tetragonal CuP$_2$Si (No. 122) by PBEsol → volume 17.5 Å³ per atom
orthorhombic Cu$_2$GeS$_3$ (No. 36) by PET-MAD-S 1.6 (machine-learned potential) → shear modulus (Hill average) 33.09 GPa, Young's modulus (Hill average) 86.95 GPa, Poisson's ratio (Hill average) 0.314, longitudinal speed of sound in a polycrystal 5.220 km/s, transverse speed of sound in a polycrystal 2.719 km/s, elastic Debye temperature 343.8 K; vs experiment: Cu2GeS3 (Cc): Debye temperature 254 K (300 K); Cu2GeS3 (high-temperature cubic, F-43m): longitudinal speed of sound 5.66 km/s (polycrystal, ultrasonic)
orthorhombic AlSe (No. 58) by evGW0@PBEsol → calculated smallest direct gap 2.555 eV
hexagonal C$_2$HfSc (No. 194) by PBEsol → density of states within about 0.2 eV of the Fermi level 0.472 states/eV per atom, shear modulus (Hill average) 110.7 GPa, Young's modulus (Hill average) 280.1 GPa, elastic constant C11 332.0 GPa, elastic constant C12 119.9 GPa, elastic constant C13 154.5 GPa
HfPd2Al (P63/mmc) by HSE06 (remark: doubtful: it includes the strain energy of another functional's geometry) → energy relative to the Fm-3m structure -7.85 meV/atom
rhombohedral AlGa$_3$InN$_5$ (No. 160), (0001) biaxial strain, ε = +1.6% by PBEsol → volume 12.3 Å³ per atom
orthorhombic MgSe$_4$TeZn$_4$ (No. 44) by mBEEF → hole mass (harmonic mean over directions) 0.397 m_e
Sn2GeSi (P3m1), +1.5% biaxial strain in the (11-20) plane, other dimensions held by GFN1-xTB (tight binding) → energy relative to the unstrained cell 4.427 meV/atom, mean in-plane stress, positive in tension 1.705 GPa
tetragonal CuKNa$_2$O$_2$ (No. 139) by optB88-vdW → calculated smallest direct gap 2.211 eV
SrZrO3 (Pnma), +2% biaxial strain in the (001) plane by PBEsol → volume 14.0 Å³ per atom; vs experiment: unstrained SrZrO3 (Pnma): volume 13.79 Å³/atom (diffraction)
monoclinic NiTe$_5$ (No. 10) by PBEsol+DMFT → calculated band gap 0.00 eV
cubic Co$_4$NbNi (No. 216) by MACE-MPA-0 (machine-learned potential) → bulk modulus 242 GPa